Computed values

Formula & Space group & Case & Theory & Result & expt. \\
\hline
K2TlTaS4 & P21 & no spin & r2SCAN+rVV10 & volume 28 Å³/atom & - \\
Ca(BF4)F & C2/c & - & r2SCAN+rVV10 & lowest optical vibration at Γ 36 cm⁻¹; highest vibration at Γ, with the longitudinal shift 1181 cm⁻¹ & - \\
Th₂CN & R3̄m & - & DFT-PBE & density 11.06 g/cm³; energy above competing phases -17 meV/atom; cohesive energy 7.36 eV/atom; states at Fermi level 0.34 per eV per atom & - \\
Ba₃Ga₂Ge₄O₁₄ & P321 & - & r2SCAN, of the electrons alone, at long wavelengths & refractive index 1.847; birefringence 0.004 & - \\
PbHgF₄ & R3̄m & temperature: 300 & self-consistent phonons (a learned potential corrected by r2SCAN, on DFT's structure as the potential relaxed it when warm) & lowest static frequency in the superlattice at 300 K by SCPH in a potential corrected to r2SCAN 22 cm⁻¹; static frequency of the softest mode that doubles the cell at 300 K by SCPH in a potential corrected to r2SCAN 34 cm⁻¹; static frequency of the lowest optical mode at Γ at 300 K by SCPH in a potential corrected to r2SCAN 49 cm⁻¹; static frequency of the lowest optical mode at Γ, if it's polar, at 300 K by SCPH in a potential corrected to r2SCAN 49 cm⁻¹; anharmonicity σ at 300 K by SCPH as relaxed by a learned potential corrected to r2SCAN 0.45; volume at 300 K by SCPH in a potential corrected to r2SCAN 16.03 Å³ per atom & - \\
SnSiO₄ & Cmmm & - & DFT-r2SCAN & net moment 0.0 μB/atom & - \\
antiperovskite Rb₃AuO & Pm3̄m & - & r2SCAN with spin-orbit coupling & split-off energy of the valence edge in r2SCAN 0.004 eV; spin splitting at the valence edge in r2SCAN 0.000 meV; Rashba coefficient of the valence edge in r2SCAN 0.00 eV Å; spin splitting at the conduction edge in r2SCAN 0.000 meV; Rashba coefficient of the conduction edge in r2SCAN 0.00 eV Å & - \\
Li₂TlAs & R3m & - & DFT-r2SCAN & volume 20 Å³/atom & - \\
Tl₄CaBr₆ & C2/m & - & r2SCAN+rVV10 & density 5.52 g/cm³; energy above competing phases 44 meV/atom; cohesive energy 3.15 eV/atom & - \\
ZrTa5C3 & P31m & - & DFT-r2SCAN & width of the hyperbolic range of photon energy 0.00 eV; chroma C* 4; lightness L* 75; redness a* -1; yellowness b* 3; least plasma energy over polarisations 3.03 eV & - \\
Th3P4-type Th₃Sb₄ & - & - & DFT-HSE06 & calculated least direct gap 0.60 eV; density 9.43 g/cm³; energy above competing phases -100 meV/atom & - \\
SbF₅ & I4/m & - & DFT-r2SCAN & energy of formation -2.4 eV/atom & - \\
SnBr₂ & Pnma & - & the Bethe-Salpeter equation (on r2SCAN's bands) & binding energy of the lowest singlet exciton by the Bethe-Salpeter equation 0.289 eV; separation of the lowest singlet from the first that isn't dark 0.000 meV; height of the lowest singlet exciton above the lowest triplet 143.0 meV & - \\
NaLi₅Sb₂ & R3m & - & DFT-r2SCAN & energy of formation -0.6 eV/atom & - \\
AcCu₂Al₂ & I4/mmm & - & r2SCAN, for the best-conducting or the mean polarisation & energy of the lowest plasmon for the best-conducting or the mean polarisation 12.67 eV & - \\
CaAuH & P4/nmm & - & DFT-HSE06 & calculated band gap 0.6 eV & - \\
hexagonal K3Bi & P63/mmc & - & r2SCAN+rVV10 & net moment 0.0 μB/atom & - \\
Mg₃(BO₃)F₃ & P6₃/m & - & DFT-r2SCAN & calculated least direct gap 6.44 eV & - \\
KLaRu4P4 & P4/mmm & - & linear response in r2SCAN & electron-phonon coupling λ 0.33 & - \\
PdCu₂H₂ & P3̄m1 & - & DFT-r2SCAN & volume 9 Å³/atom & - \\
NbSe2Cl2 & C2/m & - & DFT-r2SCAN & energy of formation -1.1 eV/atom & - \\
KH2F3 & Immm & - & DFT-r2SCAN & calculated band gap 7.8 eV & - \\
Na₄WO₅ & I4 & - & DFT-r2SCAN & volume 12 Å³/atom & - \\
PbFCl-type SrClF & - & - & DFT-r2SCAN & electronic permittivity 2.76; lowest optical vibration at Γ 107 cm⁻¹; highest vibration at Γ, with the longitudinal shift 376 cm⁻¹; mean frequency of the polar vibrations 154 cm⁻¹ & electronic permittivity = 2.645 (along c) \\